First-principles data

Mg$_2$ZnO$_3$ [C2/m], -1% biaxial strain in the (001) plane | PBEsol | volume per atom: 9.4 Å³/atom
ordered Hf$_{0.375}$Zr$_{0.125}$Ti$_{0.5}$Si [Pm] | WC (remark: doubtful: the average over energy may be far from the value at the Fermi level itself, and can even change the other way) | density of states within about 0.4 eV of the Fermi energy: 0.364 states/eV per atom
CdPb$_5$S$_6$ [Cmm2], on the lattice of CdSn5S6 | HSE06@PBE | computed minimum direct band gap: 0.878 eV
NaLiSiH$_6$ [F$\bar{4}$3m] | r²SCAN | frequency of the lowest Γ-point optical mode (negative values denote imaginary frequencies): 44.74 cm^-1
Y2GeHfO7 [Cm] | r²SCAN | θ$_D$^el: 374.3 K
Cr$_2$AgTe$_4$ [Fd$\bar{3}$m], -0.5% biaxial strain in the (001) plane | PBEsol | density of states within about 0.4 eV of the Fermi energy: 0.325 states/eV per atom | spin polarisation near the Fermi level: 38.10 % | largest on-site spin moment: 2.892 μ_B | strain energy per atom: 0.269 meV per atom | average in-plane stress (tensile positive): -0.321 GPa
NiAsSe [Immm] | PET-OMat-S (machine-learned potential) (remark: doubtful: it relaxed to a cell whose proportions differ from the given one's by over 8%) | formation energy from the elements: -0.05 eV atom⁻¹
LaMn2Ag3 [P6/mmm], on the lattice of LaMn2Ni3 | PBEsol | computed E$_{gap}$: 0.00 eV
ThCr2Si2-type LaCo2Si2 [I4/mmm] | PET-MAD-S 1.6 (machine-learned potential) | volume per atom: 16.0 Å³/atom; vs experiment: volume 16.27 Å³/atom (diffraction)
Cs$_2$K$_4$Ni$_2$O$_5$ [P4$_2$/mnm] | PBE+U | volume per atom: 21.5 Å³/atom
ordered Zr$_{0.25}$Ti$_{0.75}$Si [Pmm2] | LDA | density of states within about 0.2 eV of the Fermi energy: 0.458 states/eV per atom
Li$_4$AsH [I4$_1$/a], -0.75% uniaxial strain along [001] | r²SCAN+D3(BJ)-ATM | computed E$_{gap}$: 1.32 eV
Ti3SiO8 [Cmmm], +3.6% shear strain between [010] and [100] | GFN1-xTB (tight binding) | directional harmonic mean hole mass ⟨1/m$_h$*⟩⁻¹: 0.952 mₑ | strain energy per atom: 2.441 meV per atom | tangential stress: 2.443 GPa
CuMgS$_2$ [C2/m] | PBEsol | formation energy from the elements: -0.73 eV atom⁻¹
Ca4ZnO5 [I4/mmm], -0.8% uniaxial strain along [001] | PBE (remark: doubtful) | directional harmonic mean hole mass ⟨1/m$_h$*⟩⁻¹: 1.131 mₑ
VNb$_2$WC$_4$ [Pmm2] | revPBE | density of states within about 0.2 eV of the Fermi energy: 0.668 states/eV per atom
CoRhAl$_2$ [P4/mmm] | PBE | elastic constant C$_{12}$: 130.3 GPa | elastic constant C$_{13}$: 124.5 GPa | elastic constant C$_{33}$: 317.7 GPa | elastic constant C$_{44}$: 121.8 GPa | largest on-site spin moment: 0.327 μ_B | Poisson's ratio (Voigt–Reuss–Hill average): 0.258
BN [P63/mmc], +2% biaxial strain in the (0001) plane | vdW-DF-cx (remark: without LO-TO splitting) | highest phonon wavenumber at q = 0 (without LO–TO splitting): 1242 cm^-1; vs experiment: unstrained BN (hexagonal layered (h-BN), P63/mmc): highest zone-centre phonon 1365 cm⁻¹ (powder, Raman spectroscopy)
Bi$_2$Se$_2$Te, freestanding sheet, -0.8% biaxial strain in its plane | CHGNet 0.3.0 (machine-learned potential) | strain energy per atom: 0.267 meV per atom | mean in-plane 2D stress (positive = tensile): -0.164 N/m
In3GaN4 [P-43m] | PBEsol | formation energy from the elements: -0.15 eV atom⁻¹
Ba2Bi2O2Se3 [C2/m] | PBE | electron effective mass: 0.34 mₑ
Na$_6$CoSi$_2$O$_8$ [P$\bar{1}$] | r²SCAN | net magnetization: 0.18 Bohr magnetons per atom
WNb$_2$CrN$_4$ [P$\bar{3}$m1] | SevenNet-0 (machine-learned potential) (remark: not the ground state) | volume per atom: 10.5 Å³/atom
HfNbC$_2$ [Fd$\bar{3}$m] | BLYP | density of states within about 0.4 eV of the Fermi energy: 0.310 states/eV per atom
ordered Ge$_{0.1}$Si$_{0.9}$ [I$\bar{4}$] | MACE-MPA-0 (machine-learned potential) | formation energy from the elements: 0.00 eV atom⁻¹
HfNbCN [P3m1] | PBE | frequency of the lowest Γ-point optical mode (negative values denote imaginary frequencies): 157.8 cm^-1
2H-GaP, +2.4% uniaxial strain along [11-20], other dimensions held | r²SCAN+D4 (remark: doubtful) | electron effective mass: 0.33 mₑ; vs experiment: GaP (F-43m): electron mass 0.25 m_e (n-type, cyclotron mass, B along [100], pulsed-field cyclotron resonance)
Hf3TiC4 [Pmmm] | r²SCAN | volume per atom: 11.9 Å³/atom
PbGe$_7$ [Pmm2] | PBEsol | formation energy from the elements: 0.09 eV atom⁻¹
CdTe | SevenNet-0 (machine-learned potential) | bulk modulus B$_0$: 34 GPa; vs experiment: bulk modulus 42.4 GPa (zincblende)
ordered HfNCl$_{0.75}$Br$_{0.25}$, freestanding sheet | r²SCAN+rVV10 (remark: doubtful) | E$_{vac}$ − E$_{CBM}$: 3.89 eV
PbTeO3 [P21/m], +2% uniaxial strain along [010] | WC | computed minimum direct band gap: 2.421 eV